formula	symmetry	case	theory	remark	result	measured
HfPt<sub>2</sub>S<sub>3</sub>Se<sub>3</sub>	Cm	atomically thin sheet, 1 layer	r²SCAN+D3(BJ)	-	harmonic mean of the directional hole effective masses 0.242 m₀	-
HfWSi	Pnma	point defect Ni<sub>W</sub>, 1 in 8	r²SCAN	-	N(E) within ~0.4 eV of E<sub>F</sub> 0.393 states/eV per atom	-
tantala	C2/m	-	HSE06	-	bulk modulus B 73 GPa	-
Fe4PdNi7	P-1	neutral Ni vacancy (site 1 of 4), 24-atom cell	PBEsol	-	N(E) within ~0.4 eV of E<sub>F</sub> 1.032 states/eV per atom; spin polarisation of the electronic states near the Fermi level -52.87 %; cell spin magnetic moment 30.25 μ_B; max. atomic spin moment m<sub>s</sub> 2.771 μ_B	-
(100) HfMoGe surface	Pnma	3.5 Å film	PBEsol	-	work function 3.74 eV	-
(11-20) CaSn<sub>2</sub>Te<sub>3</sub> surface	P-3m1	4.5 Å film	PBEsol	-	surface energy 0.30 J/m2	-
FePt4	I4/m	(100) surface, 6.1 Å film	PBEsol	-	work function 5.21 eV	-
Hf2TaNbGe2	Immm	(100) surface, 7.6 Å film	HSE03	-	calculated energy band gap 0.00 eV	-
FrRuF6	R-3m	-	r²SCAN+D3(BJ)	-	max. atomic spin moment m<sub>s</sub> 1.839 μ_B	-
RhAg8	I4/mmm	-	PBEsol	-	N(E) within ~0.2 eV of E<sub>F</sub> 0.393 states/eV per atom; polycrystalline shear modulus in the Voigt-Reuss-Hill approximation 37.37 GPa; Hill-averaged Young's modulus 102.4 GPa; C11 202.2 GPa; C12 77.51 GPa; C13 116.0 GPa	-
CaZn<sub>2</sub>AlSi	I-4m2	point defect Zn<sub>Si</sub><sup>×</sup>, 25-atom cell	r²SCAN	-	N(E) within ~0.4 eV of E<sub>F</sub> 0.241 states/eV per atom	-
RhCuSe<sub>4</sub>	P2/m	-	PBEsol	-	bulk modulus B 50 GPa	-
YAlCO	R-3m	(11-20) surface, 8.6 Å film	PBEsol	-	surface energy 1.89 J/m2	-
ordered AlAs<sub>0.5</sub>Sb<sub>0.5</sub>	Pm	-	MS-B86bl	-	calculated largest energy gap near the Fermi level 0.985 eV; calculated HOMO-LUMO energy gap ΔE<sub>HL</sub> 0.985 eV	-
CaPtAl	-	(100) film, about 7 Å thick, with Si for the outermost Al	HSE06	-	N(E) within ~0.2 eV of E<sub>F</sub> 0.272 states/eV per atom	-
ErTiGe	-	(001) film, about 8 Å thick, with Gd for the outermost Er	LDA+U	-	magnetization M 2.34 μB/atom	-
ThSiSe	I4/mmm	-	HISS	doubtful	N(E) within ~0.4 eV of E<sub>F</sub> 0.097 states/eV per atom	-
MnCr<sub>2</sub>Se<sub>4</sub>	P-1	point defect Se<sub>i</sub><sup>×</sup>, 28-atom cell	optPBE-vdW	doubtful	cell spin magnetic moment 0.451 μ_B; max. atomic spin moment m<sub>s</sub> 3.762 μ_B	-
NaSc2BiO6	R3	Ca substituting for Na, 1 in 4	r²SCAN	-	calculated largest energy gap near the Fermi level 2.694 eV; calculated HOMO-LUMO energy gap ΔE<sub>HL</sub> 0.000 eV	-
eta2-AlCu	-	point defect Pd<sub>Cu</sub> (site 2 of 3), 1 in 15	LDA	-	N(E) within ~0.4 eV of E<sub>F</sub> 0.203 states/eV per atom	-
K<sub>2</sub>PdNiH<sub>6</sub>	P-3m1	-	LDA	-	N(E) within ~0.4 eV of E<sub>F</sub> 0.104 states/eV per atom	-
(010) PtNiCu<sub>2</sub>Al<sub>6</sub> surface	Cm	6.2 Å film	LDA	-	N(E) within ~0.2 eV of E<sub>F</sub> 0.408 states/eV per atom	-
Ba<sub>2</sub>VO<sub>4</sub>	P2<sub>1</sub>/c	point defect Cl<sub>O</sub> (site 3 of 4), 1 in 16	PBEsol	-	substitution energy E<sub>sub</sub> 2.77 eV	-
HfTiNiSi<sub>2</sub>	I-4m2	point defect Zr<sub>Hf</sub>, 1 in 5	optB86b-vdW	doubtful: it includes the strain energy of another functional's geometry	substitution energy E<sub>sub</sub> -0.33 eV	-
CoPtZn<sub>2</sub>	Fm-3m	-	LDA+SOC	-	N(E) within ~0.2 eV of E<sub>F</sub> 0.518 states/eV per atom	-
YPt<sub>5</sub>As	P4/mmm	point defect V<sub>Y</sub><sup>×</sup>, 28-atom cell	LDA	-	N(E) within ~0.4 eV of E<sub>F</sub> 0.379 states/eV per atom	-
rock-salt indium(III) arsenide	Fm-3m	-	MACE-MPA-0 (machine-learned potential)	-	polycrystalline shear modulus in the Voigt-Reuss-Hill approximation 26.88 GPa; Hill-averaged Young's modulus 70.64 GPa; C11 123.2 GPa; C12 33.36 GPa; C44 18.82 GPa; Poisson's ratio ν<sub>H</sub> in the Hill approximation 0.314	InAs (F-43m): shear modulus = 28 GPa, Young's modulus = 76 GPa (polycrystal), Poisson's ratio = 0.282 (isotropic average of measured elastic constants)
(010) Pd<sub>5</sub>Sn surface	C2/m	8.0 Å film	HSE06	-	work function 4.83 eV	-
Sr<sub>2</sub>As	I4/mmm	point defect V<sub>Sr</sub><sup>×</sup> (8-fold site), 30-atom cell	LDA	-	calculated HOMO-LUMO energy gap ΔE<sub>HL</sub> 0.000 eV	-
Nb2WMo2S10	-	sheet	r²SCAN+D3(BJ)-ATM	-	work function 6.05 eV	-
(010) W<sub>2</sub>MoVO<sub>8</sub> surface	Cmmm	10.2 Å film	r²SCAN	doubtful	magnetization M 0.02 μB/atom	-
(010) LiTlZnSe<sub>2</sub> surface	C2/m	8.3 Å film	HSE06	-	E<sub>vac</sub> − E<sub>CBM</sub> 2.71 eV	-